Co$_{3}$Ag$_{2}$Cu$_{2}$(100) [I4mm, no. 107], 6.6 Å thin film by HSE06 → calculated band gap E$_{g}$ 0.00 eV
Pt$_{3}$Si(001) [Pnma, no. 62], 5.5 Å thin film by HSE06 → calculated band gap E$_{g}$ 0.00 eV
LaInZnSe$_{3}$ [P2$_{1}$/m, no. 11] by HSE06 → calculated band gap E$_{g}$ 1.72 eV
Ti4Nb4Zn [I4/mmm] by HSE06 → calculated band gap E$_{g}$ 0.00 eV
ScInAl(11-20) [P-6m2, no. 187], 13.9 Å thin film by N12-SX → calculated band gap E$_{g}$ 0.00 eV
Co2Ni3Cu [P-3m1] by PBEsol+DMFT → calculated band gap E$_{g}$ 0.00 eV
MnVB$_{6}$ [Cm, no. 8] by r²SCAN → calculated band gap E$_{g}$ 0.00 eV
Hf$_{3}$Pt$_{2}$Se$_{10}$ [C2/m, no. 12] by N12-SX → calculated band gap E$_{g}$ 1.26 eV
WSSe [Pnma, no. 62], sheet, 1L nanosheet by r²SCAN → calculated band gap E$_{g}$ 1.83 eV [experiment: WSSe (P3m1): optical gap 1.84 eV (film, 1 layer, photoluminescence band centre)]
LaFeIrSi$_{2}$(100) [I-4m2, no. 119], 8.1 Å thin film by PBEsol → calculated band gap E$_{g}$ 0.00 eV
TiAuZn$_{2}$ [F-43m, no. 216] by HSE06 → calculated band gap E$_{g}$ 0.00 eV
ordered W$_{0.4}$Mo$_{0.6}$SSe [Cm, no. 8] by vdW-DF2 → calculated band gap E$_{g}$ 0.89 eV
Ti$_{4}$W [P2$_{1}$/m, no. 11] by HISS → calculated band gap E$_{g}$ 0.00 eV
InSbTe$_{2}$(10-10) [R-3m, no. 166], 5.1 Å thin film by HSE06 → calculated band gap E$_{g}$ 0.00 eV
Bi$_{3}$TeSe$_{3}$(010) [P2$_{1}$/m, no. 11], 10.1 Å thin film by r²SCAN → calculated band gap E$_{g}$ 0.00 eV
Sc$_{4}$ZrPd$_{5}$(101) [P4/mmm, no. 123], 9.5 Å thin film by r2SCAN+SOC → calculated band gap E$_{g}$ 0.00 eV
Ag2Cu4AsPS8 [Pm] by HSEsol → calculated band gap E$_{g}$ 1.81 eV
CoNi3 [R-3m], (11-20) surface, 7.3 Å film by r²SCAN → calculated band gap E$_{g}$ 0.00 eV
BaSnS$_{3}$(001) [Pnma, no. 62], 21.8 Å thin film by r²SCAN → calculated band gap E$_{g}$ 1.22 eV
IrNi [I4$_{1}$/amd, no. 141] by WC → calculated band gap E$_{g}$ 0.00 eV
Li4SnSiS6 [P1] by B3LYP → calculated band gap E$_{g}$ 3.92 eV
Ir$_{4}$RhAl$_{5}$(110) [P4/mmm, no. 123], 8.5 Å thin film by WC → calculated band gap E$_{g}$ 0.00 eV
Nb$_{2}$VCr$_{21}$ [C2/m, no. 12] by PBEsol → calculated band gap E$_{g}$ 0.00 eV
ordered Cd$_{0.75}$Zn$_{0.25}$Te(110) [Pmc2$_{1}$, no. 26], 8.6 Å thin film by HSE06 → calculated band gap E$_{g}$ 2.30 eV
ordered Sr$_{0.25}$Ca$_{0.75}$O$_{3}$ [C2, no. 5] by r²SCAN → calculated band gap E$_{g}$ 2.92 eV
Ti3Sn [Pm-3m] by WC → calculated band gap E$_{g}$ 0.00 eV
Y$_{2}$SnC(11-20) [R-3m, no. 166], 5.4 Å thin film by SOGGA → calculated band gap E$_{g}$ 0.00 eV
BaCo2N2 [I4/mcm], (101) surface, 5.0 Å film by HSE06 → calculated band gap E$_{g}$ 0.00 eV
La4Sn2O [I4/mmm], (100) surface, 7.2 Å film by HSE06 → calculated band gap E$_{g}$ 0.00 eV
LaRhSn$_{2}$(001) [Cmcm, no. 63], 9.2 Å thin film by HSE06 → calculated band gap E$_{g}$ 0.00 eV
Pd$_{6}$AuIn$_{8}$(0001) [R-3, no. 148], 11.0 Å thin film by r²SCAN → calculated band gap E$_{g}$ 0.00 eV
NiSeO$_{3}$(100) [Pnma, no. 62], 8.8 Å thin film by HSE06 (remark: not the ground state) → calculated band gap E$_{g}$ 3.41 eV